First-principles data

At the PBEsol level, TaRuN [P4/nmm] shows a B$_{0}$ of 321 GPa.
At the MACE-MPA-0 (machine-learned potential) level, Al4PAs2Sb [Pmm2] (-1% uniaxial strain along [001]) shows a V/N of 24 Å³ per atom.
According to PBE, BiSbSe$_{3}$ [Immm] has an enthalpy of formation of -0.1 eV atom⁻¹.
At the PBE level, IrPdGe [P4/nmm] shows a lowest zone-centre optic mode frequency (negative when imaginary) of 33.77 cm⁻¹.
At the HSE06 level, GaAlCO [P63mc] (on the lattice of InAlCO) shows a calculated electronic band gap of 1.3 eV.
At the PBE level, MgZn2O3 [P3m1] (P3m1 order with 33% unlike pairs) shows an enthalpy of formation of -1.8 eV atom⁻¹.
According to r2SCAN, Fe$_{2}$MnAs$_{2}$O$_{10}$ [Fddd] has a largest single-site spin moment (m$_{max}$) of 4.520 μ_B.
According to PBE+D3(BJ), Sn2SSe3 [C2/m] has an enthalpy of formation of -0.4 eV atom⁻¹.
According to PBEsol, Mn$_{3}$Al [I4/mmm] (+2% biaxial strain in (001), no Poisson relaxation) has a nearest-neighbor distance averaged over all atoms of 2.559 Å, a minimum first-shell distance around Al of 2.559 Å and a maximum first-shell bond length around aluminum of 2.706 Å.
According to PBEsol, Ta$_{3}$Nb$_{2}$Ru$_{5}$ [P4/mmm] (-1% (110) biaxial strain) has a V/N of 15 Å³ per atom.
According to mBJ, Hf$_{2}$Zr$_{3}$O$_{10}$ [R-3m] has a direction-averaged hole mass m$_{h}$ (harmonic mean) of 0.778 m₀.
At the PBE level, AlB2-type HfB$_{2}$ shows a c-axis resistivity scaling figure of merit (ρ$_{0λ}$) of 23.39 10⁻¹⁶ Ω m².
At the MACE-MPA-0 (machine-learned potential) level, AlB2PAs2 [P3m1] shows a V/N of 16 Å³ per atom.
According to GFN1-xTB (tight binding), Ga$_{5}$AlP$_{2}$As$_{4}$ [R3] (P = 4 GPa) has a V/N of 22 Å³ per atom.
At the PBEsol level, a free-standing 2D crystal of GaSbTe$_{3}$ shows an E$_{vac}$ − E$_{F}$ of 4.9 eV.
According to PBEsol, FeVO3 [R3c] (-3% biaxial strain in the (0001) plane) (remark: doubtful) has a V/N of 9 Å³ per atom.
According to PBEsol, YVO$_{3}$ [Pnma] (relaxed from Pnma) has a lattice parameter a of 5.581 Å, a unit-cell edge length b of 7.529 Å, a unit-cell parameter c of 5.204 Å, a mass density of 5.705 g cm⁻³, a nearest-neighbor distance averaged over all atoms of 2.033 Å and a shortest V nearest-neighbor distance of 1.982 Å. When YVO3 (Pnma) is measured, a = 5.593 Å (quoted experimental value, on the paper's own axes).
According to PBE, LaAs [P63/mmc] (started as NiAs type) has a V/N of 31 Å³ per atom. In the lab, LaAs (Fm-3m) shows a volume of 29.09 Å³/atom (diffraction).
According to rSCAN, Ca2PH [P3m1] (remark: doubtful) has a direction-averaged hole mass m$_{h}$ (harmonic mean) of 1.677 m₀.
According to SevenNet-l3i5 (machine-learned potential), FeCoC$_{2}$O$_{6}$ [R-3] has a V/N of 10 Å³ per atom.
According to TPSS, AgTaP2 [R-3m] (remark: doubtful: it includes the strain energy of another functional's geometry) has an enthalpy of formation of -0.1 eV atom⁻¹.
According to WC, a sheet of SnHgSeTe (remark: doubtful) has an E$_{vac}$ − E$_{F}$ of 4.7 eV.
According to PW91, Cs2Sn2Cl3Br3 [P-4m2] has a calculated minimum direct energy gap of 0.878 eV. Experiment gives CsSnCl1.5Br1.5 (alloy, Pm-3m) a band gap of 2.26 eV (diffuse reflectance).
According to GW (G₀W₀@PBEsol), ScAlP$_{2}$ [P3m1] (P = 4 GPa) has a calculated minimum direct energy gap of 2.636 eV.